First-principles data

Crystal	Space group	System	Theory	Calculated smallest direct gap [eV]	measured
ZnMg2O3	P-3m1	+1.2% biaxial strain in the (0001) plane	DFT-PBEsol	2.876	-
Pb2SeS	P-4m2	-	TASK	1.997	PbS0.5Se0.5 (alloy, Fm-3m): band gap = 0.33 eV (300 K)
MgZrO3	I4/mcm	on the lattice of MgTiO3	DFT-PBE	2.461	-
red HgI2	-	-2.4% biaxial strain in the (001) plane	r2SCAN+rVV10	1.430	unstrained HgI2 (tetragonal, P42/nmc): band gap = 2.13 eV (300 K, direct)
TiZrO4	P-4m2	-	GW (G₀W₀@PBE)	3.877	TiZrO4 (alloy, Pbcn): band gap = 3.65 eV (diffuse reflectance at room temperature)
Sr2ZrTiO6	P4/mmm	-	DFT-HSE06	3.647	-
ScB5N6	R32	-	PBE+D3(BJ)	2.420	-
GaScSe2Te	R3m	-	vdW-DF-C09	1.298	-